Computed values

Formula, Symmetry, System, Theory, Remark, Result, observed
MnN, I4/mmm, -, DFT (r2SCAN), -, density of states within about 0.4 eV of the Fermi level 0.301 states/eV per atom; largest spin moment on one atom 3.445 μB, "MnN (theta-MnN, tetragonally distorted NaCl type, I4/mmm): ordered moment = 3.3 μB (for Mn, 300 K, neutron powder diffraction)"
Mg3AuGa3Ge2, P-62m, -, DFT (PBEsol), -, bulk modulus 71 GPa, -
Ba2FeTaO6, Fm-3m, -, GW (G0W0@HSE06), not the ground state, calculated band gap 3.5 eV, -
Na2H2ClF3, Pm, -, hybrid DFT (HSE06), -, shortest distance from Na to its first shell of neighbours 2.246 Å; longest distance from Na to its first shell of neighbours 2.872 Å, -
Na2Se, Fdd2, -, hybrid DFT (HSE06), -, lowest optical phonon at the zone centre (negative if imaginary) 23.08 cm⁻¹, -
ordered Ge0.5Si2.5C, Amm2, -, mBEEF, -, volume 15 Å³ per atom, -
Ba2AlTaO6, Fm-3m, at p = 2 GPa, DFT (PBEsol), -, lowest optical phonon at the zone centre (negative if imaginary) 137.8 cm⁻¹; mean electronic relative permittivity 4.722; long-wavelength refractive index (mean over directions) 2.173; birefringence (extraordinary less ordinary index) 0.000, -
CoNi3Cu2Sn2, Fmmm, at 1.5 GPa, HISS, -, calculated band gap 0.0 eV, -
HfSiO4, I4_1/amd, under biaxial strain of +1% in the (110) plane, mBJ, -, calculated smallest direct gap 7.312 eV, -
Rb, I4/mmm, -, DFT (PBEsol), -, density of states within about 0.2 eV of the Fermi level 0.890 states/eV per atom; mean Fermi velocity 7.334 10⁵ m/s; shear modulus (Hill average) 0.96 GPa; Young's modulus (Hill average) 2.61 GPa; energy relative to the bcc structure -0.22 meV/atom; Poisson's ratio (Hill average) 0.355, "Rb (bcc, Im-3m): shear modulus = 0.91 GPa, Young's modulus = 2.35 GPa, Poisson's ratio = 0.29"
Ta2VMnCo2, C2/m, -, DFT (PBEsol), -, formation energy -0.3 eV per atom, -
Zr2TiSiO8, Imm2, -, DFT (PBEsol), without LO-TO splitting, highest zone-center phonon frequency 824 cm⁻¹, -
zinc blende BeS, F-43m, -, HISS, -, calculated smallest direct gap 7.471 eV, -
calcium titanate-type MgAl2O4, -, +1.5% strain applied along the [100] axis, OFR2, -, "energy relative to the unstrained cell 2.576 meV/atom; uniaxial stress, positive in tension 6.739 GPa", -
MgRhF6, R-3, -, vdW-DF-C09, -, net magnetic moment 0.1 μB per atom, -
ordered Sn0.25Si0.75, P-6m2, -, DFT (r2SCAN), -, elastic constant C33 183.0 GPa; elastic constant C44 41.14 GPa; Poisson's ratio (Hill average) 0.244; Vickers hardness (empirical estimate) 7.070 GPa; longitudinal speed of sound in a polycrystal 6.203 km/s; transverse speed of sound in a polycrystal 3.609 km/s, -
MnVF6, R-3, -, DFT (r2SCAN), doubtful: two programs disagree under PBEsol, lattice constant a 5.040 Å; lattice constant c 13.64 Å, -
IrNiCu2, P4mm, -, vdW-DF3-opt1, -, density of states within about 0.2 eV of the Fermi level 1.060 states/eV per atom; mean Fermi velocity 2.754 10⁵ m/s, -
SrS3, P-421m, -, TASK, -, mean electron effective mass 0.76 electron masses, -
GaAlB3N5, R3m, at p = 5 GPa, hybrid DFT (HSE06), -, calculated band gap 3.6 eV, -
Pt4Pd4ZnAg, C2/m, -, PET-MAD-S 1.6 (machine-learned potential), -, shear modulus (Hill average) 42.88 GPa; Young's modulus (Hill average) 119.1 GPa; highest zone-centre vibration of the computed cell 210.2 cm⁻¹; energy of mixing from Pt2Pd2Zn and Pt2Pd2Ag in the Immm structure 6.521 meV/atom; Poisson's ratio (Hill average) 0.389; longitudinal speed of sound in a polycrystal 3.950 km/s, -
VW2, I4/mmm, -, rev-vdW-DF2, -, volume 15 Å³ per atom, -
VPt, P4/mmm, "under uniaxial strain of +2% in the [001] direction, other dimensions fixed", PET-OMat-S (machine-learned potential), without LO-TO splitting, highest zone-center phonon frequency 203 cm⁻¹, -
Ca3AlO, Pm-3m, -, MACE-MPA-0 (machine-learned potential), -, formation energy -1.3 eV per atom, -
ordered RbKSe0.5S0.5, Pmn2_1, under biaxial strain of -0.5% in the (010) plane, PET-OMat-S (machine-learned potential), -, "energy relative to the unstrained cell 0.178 meV/atom; mean in-plane stress, positive in tension -0.169 GPa", -
Tl2SnTe, I-42d, -, GAM, -, volume 45 Å³ per atom, -
La3Al, Pm-3m, -, PET-MAD-S 1.6 (machine-learned potential), -, formation energy -0.2 eV per atom, -
MgCd2O3, P-3m1, under biaxial strain of -0.75% in the (0001) plane, DFT (r2SCAN), -, volume 12 Å³ per atom, -
ordered HfGa0.5Al1.5, R-3m, -, DFT (PBEsol), -, lowest optical phonon at the zone centre (negative if imaginary) 103.8 cm⁻¹, -
3R-CuInO2, -, -0.5% strain applied along the [0001] axis, GW (G0W0@PBEsol), -, calculated smallest direct gap 1.954 eV, -
TaB, Cmcm, under biaxial strain of -0.8% in the (001) plane, DFT-LDA, -, "density of states within about 0.2 eV of the Fermi level 0.201 states/eV per atom; mean Fermi velocity 6.774 10⁵ m/s; energy relative to the unstrained cell 2.884 meV/atom; mean in-plane stress, positive in tension -5.395 GPa", -
Li3OI, Pm-3m, -, DFT (r2SCAN), -, hole mass (harmonic mean over directions) 0.964 m_e, -